First-principles data

Compound & Space group & Case & Theory & Remark & Result & measured \\
\hline
Si6CSn4Ge & P1 & -1% biaxial strain parallel to (010) & HSE06 & - & theoretical band gap E_g 0.34 eV & - \\
KFeF6 & R-3 & - & vdW-DF-cx & doubtful & electron band mass 5.86 m0 & - \\
Co3Pt2Pd5 & P4/mmm & - & PET-OMat-S (machine-learned potential) & - & lowest Γ-point phonon frequency excluding acoustic modes (imaginary reported as negative) 44.36 cm-1 & - \\
CuH4WNTe4 & I-4 & - & HSE06+D3 & - & crystallographic density D_x 5.659 g cm⁻³; mean nearest-neighbor separation 1.852 Å; lattice parameter a 8.880 Å; c lattice constant 5.775 Å; ⟨d_NN⟩ (Cu site, 6-fold coordination) 2.690 Å & - \\
Sr2CoZnO2Se2 & P3m1 & - & r2SCAN & - & atomic volume 20.5 Å3/atom & - \\
MgSc3Se & Cmmm & - & PBEsol & - & formation enthalpy -0.49 eV per atom & - \\
C5H3Cl2HgI2N & C2/c & - & MN12-SX & - & theoretical band gap E_g 3.17 eV & - \\
V11Co & Immm & uniaxially strained by -1.2% along [001] & r2SCAN & - & lattice parameter a 4.274 Å; lattice constant b 5.938 Å; c lattice constant 12.16 Å; crystallographic density D_x 6.665 g cm⁻³; mean nearest-neighbor separation 2.499 Å; minimum first-shell coordination distance d_min of V 2.496 Å & - \\
Sc2CdS4 & Fd-3m & - & r2SCAN & - & m_h* (harmonic average over directions) 0.486 m0 & - \\
PtCuF4 & Immm & ε = +3% along [100], all other strain components zero & r2SCAN & - & density of electronic states g(E) within roughly 0.2 eV on either side of the Fermi level 0.260 states/eV per atom; spin polarization near the Fermi level -78.73 %; maximum site-projected spin moment 0.590 Bohr magnetons; strain energy per atom 2.944 meV per atom; σ_uniaxial (tensile > 0) 2.372 GPa & - \\
Ir5GaAl4 & P4/mmm & - & HSE06 & - & formation enthalpy -1.04 eV per atom & - \\
Na3Ga & P4/mmm & - & PBEsol & - & atomic volume 28.5 Å3/atom & - \\
Sc6RuSe2 & P-62m & - & MACE-MPA-0 (machine-learned potential) & - & C44 54.06 GPa; VRH Poisson's ratio 0.324; polycrystalline longitudinal sound velocity 4.915 km/s; v_t (polycrystal) 2.506 km/s; Debye temperature (elastic) 307.7 K & - \\
W2Ge & P-31m & - & r2SCAN & doubtful & c lattice constant 5.913 Å & - \\
orthoenstatite-type MgGeO3 & - & -0.75% biaxial strain parallel to (001) & PET-OMAD-S (machine-learned potential) & without LO-TO splitting & highest-frequency Γ mode without LO–TO splitting 893 cm-1 & unstrained MgGeO3 (Pbca): highest zone-centre phonon 903 cm⁻¹ (powder, micro-Raman spectroscopy) \\
Ag2HfSSe2 & C2/m & - & HSE06 & - & optical absorption threshold at 10 per micron 2.495 eV; 589 nm reflectivity 28.41 %; n(589 nm) 3.278; extinction coefficient at 589 nm 0.118; n(193 nm) 2.119; extinction coefficient at 193 nm 1.618 & - \\